DFT results

## rutile-type CoF2
r2SCAN-L results
spin moment of cobalt: 2.58 μB
experimental value: ordered moment 2.57 μB (for Co, at a low temperature)

## Co2B (I4/mcm)
r2SCAN+rVV10 results
spin moment of cobalt: 1.42 μB
experimental value: ordered moment 0.8 μB (tetragonal CuAl2-type, for Co)

## Co2TiSi (Fm-3m)
rev-vdW-DF2 results
spin moment of cobalt: 1.00 μB
spin moment of titanium: 0.01 μB

## hcp Co
HSEsol results
spin moment of cobalt: 2.04 μB
experimental value: ordered moment 1.71 μB (powder, for Co)

## Sr2Co2O5 (Ima2)
HSE06+D3 results
spin moment of cobalt: 2.92 μB
spin moment of oxygen: 0.28 μB
experimental value: ordered moment 3.12 μB (for Co, give or take 0.13, the larger of two, on the octahedral site, at 10 K, by neutron diffraction, on a powder)

## LuCo3 (R-3m)
r²SCAN results
spin moment of cobalt: 1.86 μB

## Heusler Co2MnSn
PBE+D3 results
spin moment of cobalt: 1.00 μB
spin moment of manganese: 3.10 μB
experimental value: ordered moment 0.75 μB (L2_1, for Co), ordered moment 3.6 μB (L2_1, for Mn)

## ilmenite CoTiO3
r2SCAN+D3 results
spin moment of cobalt: 2.52 μB
experimental value: ordered moment 3.08 μB (for Co, at 1.5 K, by neutron diffraction, on a powder)